Calculated properties

Measurements on unstrained YNbO4 (monoclinic fergusonite, C2/c) find a band gap of 4.55 eV (powder, UV-vis diffuse reflectance). YNbO4 (space group I-4m2) (biaxially strained by +2.4% in the (100) plane) was studied in GGA-PBE, where its calculated minimum direct energy gap equals 2.327 eV.
Within LDA, Co2TiAl4 (space group Cm) ([001] axis strained uniaxially by -2.25%) is found to have a V/N of 12.7 Å3/atom.
Within GGA-PBEsol, TiNb2N3 (space group I4/mmm) is found to have an enthalpy of formation of -1.46 eV/atom.
Co4Fe2InGe (space group P4/nmm) was studied in PET-OMat-S (machine-learned potential), where its enthalpy of formation equals -0.06 eV/atom.
CuZnSn2O6 (space group R3) was studied in PBE+U, where its magnetization M equals 0.10 Bohr magnetons per atom.
Within GGA-PBEsol, PtCu3Al4 (space group P4/mmm) (biaxially strained by +1.5% in the (001) plane) is found to have a unit cell dimension a of 3.139 Å, a lattice parameter c of 11.06 Å, a density ρ of 7.523 g cm⁻³, a mean nearest-neighbour distance of 2.605 Å, a shortest bond length from Pt to its first coordination sphere of 2.640 Å and a distance from platinum to the furthest atom in its first coordination sphere of 3.139 Å.
PbGa (space group Pm-3m) was studied in GGA-PBE, where its V/N equals 25.8 Å3/atom.
Within GGA-PBEsol, Hf2VN3 (space group Immm) (no spin) is found to have a V/N of 10.6 Å3/atom.
Within GGA-PBEsol, AlTaO4 (space group Cmc21) (+0.75% biaxial strain in the (001) plane) is found to have a strain energy per atom of 1.193 meV/atom and a half-trace of the in-plane stress tensor (compression negative) of 2.346 GPa.
O3-NaCrO2 (space group R-3m) was studied in MACE-MPA-0+D3(BJ) (machine-learned potential) (remark: not the ground state; without LO-TO splitting), where its highest phonon wavenumber at q = 0 (without LO–TO splitting) equals 513 cm^-1.
A sheet of HfZrS2Se2 was studied in GGA-PBE (remark: doubtful), where its electron affinity χ equals 5.13 eV.
Ge4SSe2Te (space group Pm) was studied in LDA, where its m_h* (harmonic average over directions) equals 0.318 m_0.